DFT results

1. Nb4WSnC4 (P-6m2): PBEsol, at 300 K with vibrations atomic volume at 300 K with phonon contributions (PBEsol) 12.64 A^3/atom
2. TmTl7 (Fm-3m): PET-OMat, quasi-harmonic to first order, on a structure that the potential relaxed and DFT didn't mean linear thermal expansivity at 300 K calculated with a machine-learned force field (MLFF) 32.0 ppm/°C, MLIP-predicted mode-averaged Gruneisen parameter at T = 300 K 2.15, (∂P/∂T)_V at 300 K from a machine-learned interatomic potential 3.05 MPa/K, α_a(300 K) from a machine-learned interatomic potential 32.0 ppm/°C, α_b (300 K, MLIP) 32.0 ppm/°C, coefficient of linear thermal expansion parallel to c at 300 K (machine learning force field) 32.0 ppm/°C
3. PbSc2S4 (Pnma): r2SCAN+rVV10 enthalpy of formation -1.79 eV atom⁻¹
4. PbLuCuS3 (Cmcm): r²SCAN enthalpy of formation -1.27 eV atom⁻¹
5. pyrite-type RhSe2 (Pa-3): GGA-PBEsol ω_ln 13.7 meV, clean-limit London penetration depth 68 nm, coherence length ξ of the defect-free superconductor 26 nm, Fermi-surface variation of the superconducting energy gap Δ 73 %, λ⟨ω²⟩ 267 meV²
6. Cs2NaYCl6 (Fm-3m): r2SCAN+rVV10 enthalpy of formation -2.54 eV atom⁻¹ [experiment: formation enthalpy = -2400 kJ/mol, or -2.5 eV/atom (ideal cryolite (elpasolite), cubic, single crystal, 298 K, solution calorimetry with thermochemical cycle)]
7. NaHg2 (P6/mmm): r²SCAN transparency bandwidth above the lowest plasmon energy 0.32 eV, spectral width of the hyperbolic region 0.31 eV, chroma C* 11, lightness L* 83, CIELAB red–green component 1, CIELAB yellow-blue coordinate b* 11
8. LiBa(CO3)F (P-6): HSE computed smallest direct gap 6.82 eV